| Compound | Space group | System | Theory | Result | measured |
|---|---|---|---|---|---|
| AuAgTl$_2$Ge$_2$Te$_6$ | C2/c | - | HSE06 | calculated least direct gap 0.86 eV | - |
| rock salt GaN | Fm$\bar{3}$m | - | r²SCANh | calculated band gap 1.95 eV | GaN (2H, P63mc): band gap = 3.44 eV (direct) |
| ZnB2O4 | I-4 | temperature: 300 | Boltzmann equation in r²SCAN | mean lattice thermal conductivity in r2SCAN at 300 K 28.5 W/(m K); lattice thermal conductivity in its worst direction at 300 K by the Boltzmann equation in r2SCAN 28.28 W/(m K); ratio of the best direction's lattice thermal conductivity to the worst's at 300 K by the Boltzmann equation in r2SCAN 1.02; mean width of the phonons, as a share of their frequency, at 300 K by the Boltzmann equation in r2SCAN 0.98 %; share of the lattice thermal conductivity that is tunnelling between modes at 300 K by the Boltzmann equation in r2SCAN 0.77 % | - |
| Cr$_3$C$_2$N | P$\bar{6}$2m | (10$\bar{1}$1) surface, non-spin-polarized | r2SCAN | surface energy 3.83 J/m2 | - |
| YAsO$_4$ | P2$_1$/c | - | r2SCAN | formation energy -2.57 eV/atom | - |
| Y$_2$O$_3$ (yttrium oxide) | R$\bar{3}$c | temperature: 300 | Boltzmann equation in the hybrid HSE06 | mean lattice thermal conductivity in HSE06 at 300 K 13.1 W/(m K); lattice thermal conductivity in its worst direction at 300 K by the Boltzmann equation in HSE06 12.50 W/(m K); ratio of the best direction's lattice thermal conductivity to the worst's at 300 K by the Boltzmann equation in HSE06 1.07; mean width of the phonons, as a share of their frequency, at 300 K by the Boltzmann equation in HSE06 1.65 %; share of the lattice thermal conductivity that is tunnelling between modes at 300 K by the Boltzmann equation in HSE06 2.65 % | Y2O3 (Ia-3): thermal conductivity = 12.72 W/(m K) (300 K) |
| Cs$_2$Mg$_8$Te$_9$ (cesium magnesium telluride) | Pm$\bar{3}$m | - | r²SCAN+rVV10 | magnetic moment 0.00 μB/atom | - |
| Pt$_2$IrSe$_4$ (platinum iridium selenide) | R$\bar{3}$m | - | optB86b-vdW | volume 19.8 Å³/atom | - |
| Zn$_{10}$Ge$_4$Si$_5$P$_{16}$Te$_4$ | I$\bar{4}$ | - | r²SCANh | calculated band gap 1.82 eV | - |
| Sr3SiO | Pnma | - | r2SCAN | volume 25.7 Å³/atom | volume = 25.54 Å³/atom (diffraction) |
| HgAsP | P4$_1$2$_1$2 | (001) surface | r2SCAN | ionization potential 4.81 eV | - |
| MgHgIn2 | P4/mmm | - | r²SCAN+rVV10, from the Fermi surface | mean plasma frequency 9.53 eV | - |